{"formula": "tetragonal ordered SrSe₀.₅Te₀.₅", "sg": "P4/mmm", "xc": "PET-OMat-S (machine-learned potential)", "volume per atom [A^3/atom]": 34.8}
{"formula": "rhombohedral YSbO₃", "sg": "R3m", "xc": "DFT-PBEsol", "volume per atom [A^3/atom]": 17.4}
{"formula": "rhombohedral Mo₂CrMn₃", "sg": "R3̄m", "case": "+0.5% biaxial strain in the (0001) plane", "xc": "MS-PBEl", "volume per atom [A^3/atom]": 12.3}
{"formula": "tetragonal NbTiZnIn", "sg": "P4mm", "xc": "PET-OMat-S (machine-learned potential)", "volume per atom [A^3/atom]": 17.7}
{"formula": "rhombohedral V₃GaO₆", "sg": "R3", "xc": "SOGGA", "volume per atom [A^3/atom]": 9.8}
{"formula": "tetragonal Hg₃SeTe₂", "sg": "I4̄m2", "case": "-1.5% uniaxial strain along [100]", "xc": "DFT-PBEsol", "volume per atom [A^3/atom]": 32.4}
{"formula": "tetragonal ordered Cs₀.₅Rb₀.₅CdP", "sg": "P4mm", "case": "-1.6% biaxial strain in the (001) plane", "xc": "r²SCAN+D4+SOC", "volume per atom [A^3/atom]": 28.0}
{"formula": "ZnMnO3", "sg": "R-3", "xc": "SevenNet-0 (machine-learned potential)", "volume per atom [A^3/atom]": 10.3}
{"formula": "orthorhombic Y₂PdPtAu₂Ag₂", "sg": "C222", "xc": "DFT-PBEsol", "volume per atom [A^3/atom]": 18.1}
{"formula": "cubic Y₆AlSnC₂", "sg": "Fm3̄m", "xc": "DFT-r2SCAN", "volume per atom [A^3/atom]": 23.3}
{"formula": "monoclinic ordered In₀.₅Ga₀.₂₅Al₀.₂₅P₀.₇₅Sb₀.₂₅", "sg": "Cm", "case": "+2% biaxial strain in the (001) plane", "xc": "DFT-PBEsol", "volume per atom [A^3/atom]": 25.2}
{"formula": "monoclinic ordered BeZn₁.₅Cd₀.₅SeTe₂", "sg": "C2", "case": "+1% uniaxial strain along [100]", "xc": "DFT-HSE06", "volume per atom [A^3/atom]": 25.7}
{"formula": "trigonal MgCd₂S₃", "sg": "P3̄m1", "xc": "DFT (LDA)", "volume per atom [A^3/atom]": 18.5}
{"formula": "orthorhombic TaW₄N₅", "sg": "Amm2", "xc": "AM05", "volume per atom [A^3/atom]": 10.1}
{"formula": "GeSi2", "sg": "Imma", "case": "+0.5% uniaxial strain along [010]", "xc": "PET-OMat-S (machine-learned potential)", "volume per atom [A^3/atom]": 21.5}
{"formula": "monoclinic tungstia", "sg": "P2₁/c", "expt.": "WO3 (P4/nmm): volume 13.83 Å³/atom (diffraction)", "xc": "r²SCAN+SOC", "volume per atom [A^3/atom]": 13.3}
{"formula": "orthorhombic Si₇C", "sg": "Amm2", "xc": "DFT-PBEsol", "volume per atom [A^3/atom]": 17.3}
{"formula": "tetragonal RbMgSb", "sg": "P4/nmm", "case": "at 1 GPa", "xc": "DFT-PBEsol", "volume per atom [A^3/atom]": 31.9}
{"formula": "CaScCu2Pb2", "sg": "P-3m1", "case": "+0.5% biaxial strain in the (0001) plane", "xc": "DFT-HSE06", "volume per atom [A^3/atom]": 22.5}
{"formula": "tetragonal ZnAl₂SnN₄", "sg": "I4̄2m", "xc": "DFT-r2SCAN", "volume per atom [A^3/atom]": 11.8}
{"formula": "Au2BrI", "sg": "P42cm", "xc": "MACE-MPA-0+D3(BJ) (machine-learned potential)", "volume per atom [A^3/atom]": 30.1}
{"formula": "tetragonal Rh₅Au₄", "sg": "I4/mmm", "xc": "DFT-HSE06", "volume per atom [A^3/atom]": 15.4}
{"formula": "tetragonal indium monophosphide", "sg": "P4₂/mnm", "expt.": "InP (F-43m): volume 25.27 Å³/atom (diffraction)", "xc": "optB88-vdW", "volume per atom [A^3/atom]": 27.8}
{"formula": "rhombohedral SrLa₂HfO₆", "sg": "R3", "xc": "DFT-PBEsol", "volume per atom [A^3/atom]": 15.6}
{"formula": "cubic TiZn₆Rh", "sg": "Fm3̄m", "xc": "DFT-r2SCAN", "volume per atom [A^3/atom]": 14.1}
{"formula": "orthorhombic ordered Ba₀.₅Sr₀.₅AuP", "sg": "Imm2", "xc": "DFT (LDA)", "volume per atom [A^3/atom]": 23.4}
{"formula": "monoclinic VTiTaC₃", "sg": "C2", "xc": "HISS", "volume per atom [A^3/atom]": 9.8}
{"formula": "rhombohedral elemental fluorine", "sg": "R3̄m", "case": "at 1.5 GPa", "xc": "r²SCAN+D3(BJ)", "remark": "doubtful", "volume per atom [A^3/atom]": 12.6}
{"formula": "WVSiGe3", "sg": "Cm", "xc": "DFT (LDA)", "volume per atom [A^3/atom]": 14.0}
{"formula": "tetragonal BaMgGa₃", "sg": "I4̄m2", "xc": "PET-OMAD-S (machine-learned potential)", "volume per atom [A^3/atom]": 23.1}
{"formula": "orthorhombic La₄CS₂", "sg": "Cmmm", "xc": "r²SCAN+SOC", "volume per atom [A^3/atom]": 28.0}
{"formula": "ZnGa2SeSTe2", "sg": "P1", "xc": "DFT-r2SCAN", "volume per atom [A^3/atom]": 26.7}